At the MACE-MPA-0 (machine-learned potential) level, C4CrNb2Zr (R3m, no. 160) shows a lowest zone-center optical phonon frequency (negative if imaginary) of 94.71 1/cm.
At the DFT (PBEsol) level, Be3Pb4S3Se4 (R3m, no. 160) shows a mean atomic volume of 25.1 Å^3/atom.
At the rVV10 level, LuOBr (Pmmn) shows a mean atomic volume of 22.9 Å^3/atom. Experiment gives LuOBr (P4/nmm) a volume of 19.73 Å³/atom (293 K, diffraction).
According to rVV10+SOC, NaO4U (R-3m, no. 166) (ε_biax = +3.6% in the (0001) plane, all other strains zero) has a calculated bandgap energy of 0.00 eV.
At the DFT (r2SCAN) level, Ge6Pd6Ti (P6/mmm, no. 191) shows a mean atomic volume of 16.1 Å^3/atom.
According to HSE06+D3, C6Cl2N2S4 (P21/c, no. 14) (biaxial ε∥ = +1.2%, (001) plane) has a calculated bandgap energy of 1.52 eV.
At the MACE-MPA-0 (machine-learned potential) level, ordered Ti0.125Zr0.875 (Immm, no. 71) shows a mean atomic volume of 22.5 Å^3/atom.
At the DFT (PBEsol) level, Ba2NbO6Y (Fm-3m, no. 225) (+0.5% strain applied along the [111] axis) shows a mean atomic volume of 14.9 Å^3/atom. Experimentally, unstrained Ba2NbO6Y (Fm-3m) has a volume of 14.99 Å³/atom (diffraction).
At the hybrid DFT (HSE06) level, CuGa4InSe8 (P-42m, no. 111) shows a calculated direct band gap of 1.403 eV.
According to DFT (r2SCAN), NiSi (P21/c, no. 14) has a mean distance d_avg of the 13 nearest atoms from the Ni site of 2.634 angstrom.
At the hybrid DFT (HSE06) level, AlBBaF2O3 (P63/m, no. 176) shows an a of 4.889 angstrom, a lattice parameter c of 9.465 angstrom, a density ρ of 4.426 g/cc, a nearest-neighbor distance averaged over all atoms of 1.728 angstrom, a minimum distance from Ba to its nearest neighbors of 2.871 angstrom and a maximum first-shell Ba–neighbour separation r_max of 2.948 angstrom. When it is measured, a = 4.882, c = 9.398 Å (diffraction).
At the DFT (PBEsol) level, V6AgSe8 (R-3) shows a bulk modulus B0 of 77 GPa.
According to rigid-ion Morse (force field), O2Sn (Fd-3m, no. 227) (-3.6% strain applied along the [110] axis) has a strain energy of 10.08 meV/atom and a σ_uniaxial (tensile > 0) of -6.013 GPa.
According to SevenNet-l3i5 (machine-learned potential), CrCu3 (I4/mmm, no. 139) (remark: not the ground state) has a mean atomic volume of 12.5 Å^3/atom.
According to rVV10, BaMgPb (P4/nmm) has a mean atomic volume of 35.0 Å^3/atom.
According to DFT (PBEsol), SrCuSF (P4/nmm) has a formation energy from the elements of -2.13 eV/atom.